Simulation summary

Al4HfZrC5 (R3m) by DFT (PBE) => cell parameter a 3.341 Å, c 41.05 Å
ordered BaZr₀.₅Ti₀.₅O₃ (#123) by SevenNet-0 (machine-learned potential) => average volume per atom 14.3 Å^3/atom
CoP (Pnma), (100) surface, 5.0 Å film by DFT (PBEsol) => electronic density of states near the Fermi level (within about 0.2 eV) 0.912 states/eV per atom
vacancy-ordered double perovskite Cs2WCl6 (Fm-3m) by r2SCAN meta-GGA (remark: doubtful: the average over energy may be far from the value at the Fermi level itself, and can even change the other way) => electronic density of states near the Fermi level (within about 0.2 eV) 1.486 states/eV per atom
In3GaN4 (Cm), (010) surface, 3.5 Å film by r2SCAN meta-GGA => IP 5.55 eV
Al₂Th (#191), neutral Th interstitial (Thᵢ), 36-atom cell, Al-rich by r2SCAN meta-GGA => energy of formation 6.45 eV
Al₂Co, (001) surface slab, about 8 Å thick by DFT (PBEsol) (remark: doubtful) => WF 3.38 eV
ordered AlTe₀.₂₅Se₀.₂₅S₀.₅ (#156), Si substitutional on Al (SiAl) (site 3 of 4), 1 in 16 by HSE06 hybrid DFT => computed max. energy gap near EF 0.394 eV, computed highest occupied to lowest unoccupied eigenvalue gap 0.000 eV
ordered Hf₀.₇₅Zr₀.₂₅O₂ (#71), (010) surface plane, 6.9 Å film by DFT (PBE) => surface formation energy 0.75 J m-2
TaTe4 (P4/mcc) by SevenNet-0 (machine-learned potential) => formation energy -0.31 eV/atom
ordered Hf₀.₂Zr₀.₆Ti₀.₂N (#160) by r2SCAN meta-GGA => electronic density of states near the Fermi level (within about 0.4 eV) 0.332 states/eV per atom
Pb₃Sn₉O₁₆ (#21) by r2SCAN meta-GGA => formation energy -1.28 eV/atom
alumina (#160), (112̄0) surface plane, 6.0 Å film by rigid-ion Morse (force field) => surface formation energy 2.31 J m-2 [experiment: Al2O3 (phase not stated): mean surface energy 0.905 J/m² (polycrystal)]
niobium disulfide (#194), 2D form, 1 layer by WC => electronic density of states near the Fermi level (within about 0.2 eV) 0.852 states/eV per atom
MoW₅ (#65), Ta substitutional on W (TaW) (site 2 of 3), 20% Ta by DFT (PBE) => cell parameter a 3.197 Å, b lattice parameter 4.539 Å, c 13.55 Å, ⟨dNN⟩ (dopant site, 8-fold coordination) 2.797 Å, relative change in volume per atom 1.777 %
GaB₅As₆ (#8), neutral As vacancy (VAs) (site 4 of 6), 36-atom cell by PBEsol+D3 (remark: doubtful: the moment doesn't fit the electron count, so bands are partly filled on this k-mesh) => total spin moment ms of the cell 0.891 μ_B, maximum site-projected spin moment 0.088 μ_B
NiFe₅ (#65) by DFT (PBE) => spin polarization near EF -42.67 %, maximum site-projected spin moment 2.707 μ_B
ordered In₀.₄Al₀.₆Sb (#160), (112̄0) surface plane, 6.7 Å film by DFT-LDA (remark: doubtful: the gap is so narrow that the bands may be crossed or inverted) => computed minimum direct band gap 0.260 eV
hexagonal cadmium telluride, (101̄0) surface plane, 16.2 Å film by HSE06@PBE => IP 5.72 eV [experiment: CdTe (F-43m): ionisation energy 5.9 eV (photoemission threshold)]
Pd3Li (Pm-3m) by revPBE => electronic density of states near the Fermi level (within about 0.4 eV) 0.849 states/eV per atom
GaBSb₂ (#160), neutral Sb vacancy (VSb) (next to 1 B and 3 Ga), 28-atom cell, from the pure elements by MACE-MPA-0 (machine-learned potential) => energy of formation 0.45 eV
α-NaFeO2-type HfSrN₂, (112̄0) surface plane, 8.2 Å film by PW91 => IP 2.01 eV
rhombohedral bismuth, (0001) surface plane, 15.5 Å film by revPBE => WF 3.97 eV [experiment: Bi (rhombohedral, R-3m): work function 4.34 eV]
Si5GeN8 (Cc), Al substituting for Si (site 2 of 5), 1 in 10 by DFT-LDA (remark: doubtful) => total spin moment ms of the cell 0.500 μ_B, maximum site-projected spin moment 0.201 μ_B
AgLi₃ (#194), (0001) surface plane, 7.0 Å film by DFT (PBEsol) => average nearest-neighbour interatomic distance 2.745 Å, z_max − z_min of the slab's atomic positions 4.556 Å, separation of the closest pair of atoms 2.667 Å
ordered Ga₀.₂₅In₀.₇₅Sb (#38), neutral Sb vacancy (VSb) (next to 2 Ga and 2 In), 32-atom cell, from the pure elements by DFT (PBEsol) => energy of formation 2.43 eV
PdKCsBr₄ (#47), neutral K vacancy (VK), 28-atom cell, from the pure elements by r2SCAN meta-GGA (remark: doubtful: it includes the strain energy of another functional's geometry) => energy of formation 4.74 eV
In2GaAsP2 (P4mm) by DFT (PBEsol) (remark: doubtful: it includes the strain energy of another functional's geometry) => E_mix (ref. In₃AsP₂ and Ga₃AsP₂, both P4mm) 46.27 meV atom⁻¹
MnNaH₄ (#65), (010) surface plane, 6.8 Å film by DFT (PBEsol) => magnetization M 0.47 Bohr magnetons per atom
AlIn₂PSb₂ (#156), (112̄0) surface plane, 8.7 Å film by DFT (PBEsol) => surface formation energy 0.35 J m-2
C (Fd-3m) by DFT-LDA => average volume per atom 5.5 Å^3/atom [experiment: volume 5.67 Å³/atom (313 K, diffraction)]
ordered MnSe₀.₅Te₀.₅ (#160), (112̄0) surface plane, 4.2 Å film by DFT (PBEsol) (remark: not the ground state) => average nearest-neighbour interatomic distance 2.501 Å, z_max − z_min of the slab's atomic positions 2.834 Å, separation of the closest pair of atoms 2.450 Å